{"formula": "Ba2CoMoO6", "sg": "Fm-3m", "xc": "DFT (PBE)", "average volume per atom [Å^3/atom]": 13.3, "experimental value": "volume 13.22 Å³/atom (diffraction)"}
{"formula": "TlCl (thallous chloride)", "sg": "Fm-3m, no. 225", "case": "+0.75% shear strain between [110] and [001]", "xc": "DFT (PBE)", "E_strain [meV per atom]": 0.059, "shear stress component [GPa]": 0.031}
{"formula": "layered lithium cobaltate", "case": "+0.5% uniaxial strain along [0001]", "xc": "DFT (PBE)", "theoretical minimum direct band gap [eV]": 1.060}
{"formula": "intermetallic CoAl2", "sg": "P-3m1, no. 164", "xc": "EAM (force field)", "remark": "doubtful: it relaxed to a cell whose proportions differ from the given one's by over 8%; without LO-TO splitting", "ω_max(Γ) [cm-1]": 285}
{"formula": "V2O5 (vanadia)", "sg": "I4/mmm, no. 139", "xc": "revPBE", "remark": "doubtful: it includes the strain energy of another functional's geometry", "formation enthalpy [eV/atom]": -1.89, "experimental value": "V2O5 (Pmmn): formation enthalpy -1551 kJ/mol, or -2.296 eV/atom (powder, 298 K, standard enthalpy quoted from the CRC Handbook)"}
{"formula": "Ba1 Bi1 Fe1 O6 Pb1", "sg": "F-43m, no. 216", "case": "spins alternating (001) planes", "xc": "r2SCAN meta-GGA", "theoretical energy gap [eV]": 0.00}
{"formula": "intermetallic CeZr", "sg": "R-3m, no. 166", "case": "+0.5% biaxial strain in the (0001) plane", "xc": "SevenNet-0 (machine-learned potential)", "E_strain [meV per atom]": 0.047, "mean in-plane stress σ∥ (positive = tensile) [GPa]": 0.057}
{"formula": "cuprite dicopper oxide", "case": "-1.5% uniaxial strain along [111]", "xc": "PET-MAD-S 1.6 (machine-learned potential)", "E_strain [meV per atom]": 0.140, "σ (uniaxial, tension positive) [GPa]": -0.278}
{"formula": "Ge5 Nb1 Si1 W2", "sg": "Cm, no. 8", "xc": "PET-MAD-S 1.6 (machine-learned potential)", "bulk elastic modulus [GPa]": 162}
{"formula": "ordered Cd2Bi3I0.5Cl0.5", "sg": "C2, no. 5", "xc": "PET-OMat-S (machine-learned potential)", "formation enthalpy [eV/atom]": -0.16}
{"formula": "B1 In1 N1 Sb1", "sg": "R3m, no. 160", "xc": "DFT (PBEsol)", "ρ_calc [g/cc]": 6.331, "average nearest-neighbor distance ⟨dNN⟩ [Å]": 1.887, "a [Å]": 3.622, "cell parameter along the c axis [Å]": 18.11, "average distance from the Sb site to its 3 nearest neighbors [Å]": 2.291}
{"formula": "intermetallic CoCuSn2", "sg": "P-3m1, no. 164", "case": "-2.4% biaxial strain in the (11-20) plane", "xc": "PET-OMat-S (machine-learned potential)", "E_strain [meV per atom]": 8.980, "mean in-plane stress σ∥ (positive = tensile) [GPa]": -3.481}
{"formula": "TlPbI3", "sg": "Pm-3m", "case": "at 6 GPa", "xc": "PW91", "hole effective mass mh* harmonically averaged over directions [m_0]": 0.023}
{"formula": "dhcp palladium", "xc": "DFT (PBEsol)", "average volume per atom [Å^3/atom]": 14.6, "experimental value": "Pd (Fm-3m): volume 14.71 Å³/atom (diffraction)"}
{"formula": "CsRbCu2Hf2N4", "sg": "I-42m", "case": "+1.5% biaxial strain in the (001) plane, other dimensions held", "xc": "HSEsol", "theoretical minimum direct band gap [eV]": 1.759}
{"formula": "HfSiO4 (hafnium orthosilicate)", "sg": "Pmma, no. 51", "xc": "DFT (PBE)", "formation enthalpy [eV/atom]": -3.04, "experimental value": "HfSiO4 (hafnon (zircon structure), I41/amd): formation enthalpy -3.5422 eV/atom (298 K, drop solution calorimetry)"}
{"formula": "ordered MgSn0.5Si0.25Ge0.25O3", "sg": "R3, no. 146", "xc": "DFT (PBE)", "ρ_calc [g/cc]": 5.009, "average nearest-neighbor distance ⟨dNN⟩ [Å]": 1.935, "a [Å]": 5.137, "cell parameter along the c axis [Å]": 27.30, "average distance from the Mg site to its 3 nearest neighbors [Å]": 2.043}
{"formula": "cristobalite-type BAsO4", "sg": "I-4", "case": "-1.5% biaxial strain in the (110) plane", "xc": "DFT (PBEsol)", "cell parameter along the c axis [Å]": 6.711, "ρ_calc [g/cc]": 3.640, "average nearest-neighbor distance ⟨dNN⟩ [Å]": 1.511, "shortest O nearest-neighbour distance [Å]": 1.471, "largest O–ligand distance in the first coordination shell [Å]": 1.471, "strain along the (110) plane normal [%]": 1.000, "experimental value": "unstrained BAsO4 (H0_7, I-4): a = 4.468, c = 6.81 Å; unstrained BAsO4 (I-4): density 3.64 g/cm³"}
{"formula": "rubidium lanthanum ruthenium oxide RbLaRu2O6", "sg": "P4/mmm, no. 123", "case": "on the lattice of KLaRu2O6", "xc": "r2SCAN meta-GGA", "magnetization M [μB/atom]": 0.40}
{"formula": "barium ruthenium niobium oxide Ba2RuNbO6", "sg": "P4/mmm, no. 123", "case": "+3% uniaxial strain along [110], other dimensions held", "xc": "r2SCAN meta-GGA", "magnetization M [μB/atom]": 0.12}
{"formula": "barium beryllium oxide BaBe3O4", "sg": "P-62c, no. 190", "xc": "DFT (PBE)", "Voigt–Reuss–Hill shear modulus [GPa]": 76.01, "Hill Young's modulus EH [GPa]": 191.4, "elastic stiffness constant C11 [GPa]": 264.0, "elastic stiffness constant C12 [GPa]": 90.46, "elastic stiffness constant C13 [GPa]": 56.30}
{"formula": "ordered AlP0.5As0.25Sb0.25", "sg": "Pmm2, no. 25", "xc": "DFT (PBEsol)", "average volume per atom [Å^3/atom]": 23.0}
{"formula": "CoNi2GeSi2", "sg": "Pmm2", "case": "at 4 GPa", "xc": "DFT (PBE)", "DOS near EF (about ±0.4 eV) [states/eV per atom]": 0.341}
{"formula": "intermetallic PdZnAl6", "sg": "Pmmm, no. 47", "xc": "PET-MAD-S 1.6 (machine-learned potential)", "formation enthalpy [eV/atom]": -0.20}
{"formula": "titanium vanadium niobium oxide TiV2NbO8", "sg": "Cmm2, no. 35", "case": "-3% uniaxial strain along [001]", "xc": "DFT (PBE)", "magnetization M [μB/atom]": 0.25}
{"formula": "bcc gold", "xc": "DFT (PBEsol)", "remark": "doubtful", "DOS near EF (about ±0.2 eV) [states/eV per atom]": 0.282}
{"formula": "molybdenum ruthenium palladium silicide Mo3RuPd2Si3", "sg": "P3m1, no. 156", "xc": "PET-OMat-S (machine-learned potential)", "bulk elastic modulus [GPa]": 169}
{"formula": "cobalt iridium silicide Co2IrSi6", "sg": "Immm, no. 71", "xc": "RPBE", "DOS near EF (about ±0.2 eV) [states/eV per atom]": 0.353}
{"formula": "intermetallic ZrRe2", "sg": "P63/mmc, no. 194", "xc": "r2SCAN meta-GGA", "average volume per atom [Å^3/atom]": 17.3}
{"formula": "MoSeTe", "sg": "P3m1", "xc": "PET-OMat-S+D3(BJ) (machine-learned potential)", "formation enthalpy [eV/atom]": -0.46}
{"formula": "CaZrP2", "sg": "R-3m", "xc": "DFT (PBEsol)", "DOS near EF (about ±0.2 eV) [states/eV per atom]": 0.160, "average vF [10⁵ m/s]": 5.780}
{"formula": "ScBiO3", "sg": "Cc", "case": "-3.6% biaxial strain in the (100) plane, other dimensions held", "xc": "PET-MAD-S 1.6 (machine-learned potential)", "remark": "doubtful", "E_strain [meV per atom]": 27.34, "mean in-plane stress σ∥ (positive = tensile) [GPa]": -9.751}